Simulation summary

We ran r²SCAN+U+rVV10 on CoC8O4F4·4H2O [P-1] and found that its magnetisation is 0.13 T.
As measured, EuCuBi (P63/mmc) has a saturation moment per atom of 2.43 μB (hexagonal ZrBeSi-type, single crystal, in a saturating field, along c, 2 K, isothermal magnetisation up to 16 T). We ran r²SCAN+rVV10 on EuCuBi [P63/mmc] and found that its magnetisation is 1.06 T and its spin polarisation at Fermi level is 95 %.
When Ca2CuGe [P21/m] is calculated with r2SCAN meta-GGA, the magnetisation is 0.026 T and the spin polarisation at Fermi level is 8 %.
When Sn2MoF8 [P-1] is calculated with r²SCAN+U+rVV10, the magnetisation is 0.14 T.
When Ag3Cr2TiSe6 [C2/m] is calculated with r2SCAN meta-GGA, the magnetisation is 0.21 T and the spin polarisation at Fermi level is -100 %.
When Cs5RbZnFeO5 [Cm] is calculated with r²SCAN+U, the magnetisation is 0.14 T.
When Ti8GeBi2 [C2/m] is calculated with r2SCAN meta-GGA, the magnetisation is 0.058 T and the spin polarisation at Fermi level is -10 %.
Experimentally, MnFe2O4 (Fd-3m) has a saturation magnetisation of 0.515 T (298 K). When spinel MnFe2O4 is calculated with r²SCAN+U, the magnetisation is 0.75 T.